Computed values

We ran vdW-DF-cx on KCdCO3F [P-6m2] and found that its average electron effective mass is 0.41 m_0.
We ran PET-OMAD-S (machine-learned potential) on Al2PSb [R3m] and found that its cell volume per atom is 24.5 Å3/atom.
When La2ScFeO6 [P4/mmm] is calculated with DFT (LDA), the heat of formation is -3.24 eV atom⁻¹.
We ran DFT (PBE) on NbAl5 [R-3c] and found that its cell volume per atom is 16.4 Å3/atom.
We ran DFT (PBEsol) on Li2NbSe2 [P-4m2] (P-4m2 order with 33% unlike pairs) and found that its cell volume per atom is 20.1 Å3/atom.
We ran rev-vdW-DF2 on a sheet of TiMoTe4 (on the lattice of WMoTe4) and found that its electronic density of states near the Fermi level (within about 0.2 eV) is 0.788 states/eV per atom.
We ran DFT (PBEsol) on NaCuHgTe2 [P-4m2] and found that its cell parameter a is 4.544 Å, its c is 6.722 Å, its mass density is 6.487 g/cm^3 and its average nearest-neighbor distance is 2.812 Å.
When Sr2HfTiO6 [Fm-3m] (biaxially strained by +1.6% in the (001) plane) is calculated with DFT (PBE), the average electron effective mass is 0.69 m_0.
We ran DFT (LDA) on PbTiO2S [Amm2] (at a pressure of 12 GPa) and found that its cell volume per atom is 13.8 Å3/atom.
We ran HSE06@PBE on Ba2BiTaO6 [C2/m] and found that its calculated Eg (direct) is 3.763 eV. Measurements on Ba2BiTaO6 (R-3) find a band gap of 3.2 eV (film, 40 nm, optical absorption).
When CoNiSi2 [P21] (-3% uniaxial strain along [100], other dimensions held) is calculated with DFT (PBEsol), the electronic density of states near the Fermi level (within about 0.2 eV) is 0.384 states/eV per atom, the strain-induced change in total energy is 11.75 meV/atom and the applied uniaxial stress (σ > 0 for tension) is -12.06 GPa.
We ran PET-OMat-S (machine-learned potential) on AuAgZn6 [R-3m] (at a pressure of 5 GPa) and found that its cell volume per atom is 14.8 Å3/atom.
When Gd2SeS [R-3m] is calculated with DFT (r2SCAN) (remark: doubtful: it includes the strain energy of another functional's geometry), the heat of formation is -2.14 eV atom⁻¹.
When BePbSSe [R3m] is calculated with AM05 (remark: doubtful: it relaxed to a cell whose proportions differ from the given one's by over 8%), the hole effective mass mh* harmonically averaged over directions is 0.512 m_0.
We ran SevenNet-0+D3(BJ) (machine-learned potential) on Bi3SbTe6 [R3m] (biaxially strained by -1.6% in the (0001) plane) and found that its strain-induced change in total energy is 2.460 meV/atom and its average in-plane stress (tensile positive) is -0.766 GPa.
We ran PBE+D3(BJ) on a sheet of Sb2SSeI2 (under an in-plane biaxial strain of -3%) and found that its average electron effective mass is 0.51 m_0.
When Li5VP2O9 [I4/mcm] (biaxially strained by +0.5% in the (100) plane) is calculated with DFT (PBE), the cell volume per atom is 10.1 Å3/atom.
We ran HSE06@PBE on W2MoO9 [Cmmm] (+3.6% biaxial (001) strain at constant perpendicular cell length) and found that its calculated Eg (direct) is 2.260 eV.
When AgSn [P3m1] is calculated with DFT (LDA), the cell volume per atom is 20.8 Å3/atom.
When ZnGe2Sn3O6 [P4mm] is calculated with DFT (r2SCAN) (remark: doubtful: it includes the strain energy of another functional's geometry), the heat of formation is -1.26 eV atom⁻¹.
We ran EAM (force field) on hexagonal close-packed Pt (+4.5% biaxial (0001) strain at constant perpendicular cell length) and found that its frequency of the lowest Γ-point optical mode (negative values denote imaginary frequencies) is 53.10 cm^-1.
We ran HSE06@PBE on LiAsO2 [P4mm] and found that its calculated Eg (direct) is 2.821 eV.
When GeScSbTe4 [R3m] (+1.6% biaxial strain in the (0001) plane, other dimensions held) is calculated with DFT (LDA) (remark: doubtful), the electronic density of states near the Fermi level (within about 0.2 eV) is 0.071 states/eV per atom.
When PtNi3Al4 [Pm] is calculated with AM05, the electronic density of states near the Fermi level (within about 0.2 eV) is 0.351 states/eV per atom.